When As substituting for S (site 4 of 4) in In3GaSe2S2 [P3m1] (1 in 12) is calculated with r2SCAN+D3(BJ), the lattice parameter a is 3.896 Å, the c is 32.66 Å, the mean distance between the dopant and its 3 nearest neighbours is 2.561 Å and the change in cell volume per atom is 0.447 %.

When an arsenic-on-titanium substitution (As_Ti) in LiNbO3-type MgTiO3 [R3c] (substituted fraction x = 1/8) is calculated with DFT (r2SCAN), the lattice parameter a is 5.069 Å, the c is 13.80 Å, the mean distance between the dopant and its 3 nearest neighbours is 1.794 Å and the change in cell volume per atom is 0.597 %.

We ran hybrid DFT (HSE06) on an indium-on-palladium substitution (In_Pd) in La2 O5 Pd2 [P42/m] (substituted fraction x = 1/8) and found that its lattice parameter a is 6.715 Å, its c is 5.669 Å, its mean distance between the dopant and its 4 nearest neighbours is 2.119 Å and its change in cell volume per atom is 1.725 %.

We ran DFT (r2SCAN) on CaCu6Si2 [P4/mmm] and found that its lattice parameter a is 4.063 Å and its c is 7.664 Å.

When a strontium-on-barium substitution (Sr_Ba) in Ba1 Cd2 [Imma] (substituted fraction x = 1/8) is calculated with DFT (r2SCAN), the lattice parameter a is 5.255 Å, the b lattice parameter is 8.439 Å, the c is 8.523 Å, the mean distance between the dopant and its 16 nearest neighbours is 3.808 Å and the change in cell volume per atom is -1.063 %.

We ran DFT (r2SCAN) on a tellurium-on-sulfur substitution (Te_S) in Mg1 O4 S1 [I-4] (substituted fraction x = 1/4) and found that its lattice parameter a is 5.302 Å, its c is 7.751 Å, its mean distance between the dopant and its 4 nearest neighbours is 1.807 Å and its change in cell volume per atom is 6.925 %.

When Cu substituting for Ti in karrooite (MgTi2O5) [Cmcm] (25% Cu) is calculated with DFT (r2SCAN), the lattice parameter a is 3.792 Å, the b lattice parameter is 9.630 Å, the c is 9.813 Å, the mean distance between the dopant and its 6 nearest neighbours is 1.924 Å and the change in cell volume per atom is -1.355 %.

We ran DFT (r2SCAN) on PdNi3GeSi [P3m1] and found that its lattice parameter a is 3.959 Å, its c is 5.298 Å, its theoretical density is 8.848 g/cm³, its mean NN distance is 2.384 Å and its shortest nearest-neighbor distance is 2.286 Å.

We ran r2SCAN+rVV10 on an iron-on-tungsten substitution (Fe_W) (next to 1 S) in Nb1 S4 Te4 W3 [Pm] (substituted fraction x = 1/6) and found that its lattice parameter a is 5.900 Å, its b lattice parameter is 3.376 Å, its c is 13.44 Å, its average distance from the impurity site to its closest neighbour is 2.273 Å and its change in cell volume per atom is -0.731 %.

When PdNiSn4 [P21/c] is calculated with DFT (r2SCAN), the lattice parameter a is 7.016 Å, the b lattice parameter is 7.034 Å, the c is 5.144 Å, the theoretical density is 8.373 g/cm³, the mean NN distance is 2.627 Å and the lattice angle β of the conventional cell is 90.65 deg.

When Ru substituting for In in InN [F-43m] (1 in 16) is calculated with DFT (r2SCAN), the lattice parameter a is 4.987 Å, the mean distance between the dopant and its 4 nearest neighbours is 1.963 Å and the change in cell volume per atom is -0.756 %.

We ran DFT (r2SCAN) on a tungsten-on-niobium substitution (W_Nb) in Au2 Nb1 [I4/mmm] (substituted fraction x = 1/9) and found that its lattice parameter a is 2.923 Å, its c is 12.21 Å, its mean distance between the dopant and its 12 nearest neighbours is 2.863 Å and its change in cell volume per atom is -0.491 %.

When a gallium-on-indium substitution (Ga_In) in In1 S2 Y4 [P21/m] (substituted fraction x = 1/4) is calculated with DFT (r2SCAN), the lattice parameter a is 3.950 Å, the b lattice parameter is 13.48 Å, the c is 6.834 Å, the mean distance between the dopant and its 6 nearest neighbours is 3.034 Å and the change in cell volume per atom is -1.054 %.

When ThTlTe2Cl [P-1] is calculated with DFT (r2SCAN), the lattice parameter a is 4.528 Å, the b lattice parameter is 9.302 Å and the c is 9.663 Å.

In the lab, BaCu3O4 (Cmmm) shows a = 5.5, b = 10.98 Å (X-ray diffraction, on the paper's own axes). When BaCu3O4 [Cmmm] is calculated with DFT (r2SCAN), the lattice parameter a is 5.509 Å, the b lattice parameter is 10.97 Å and the c is 3.954 Å.

When Ba1 O4 Sc2 [Cmcm] is calculated with DFT (r2SCAN), the lattice parameter a is 3.250 Å, the b lattice parameter is 10.64 Å and the c is 10.92 Å.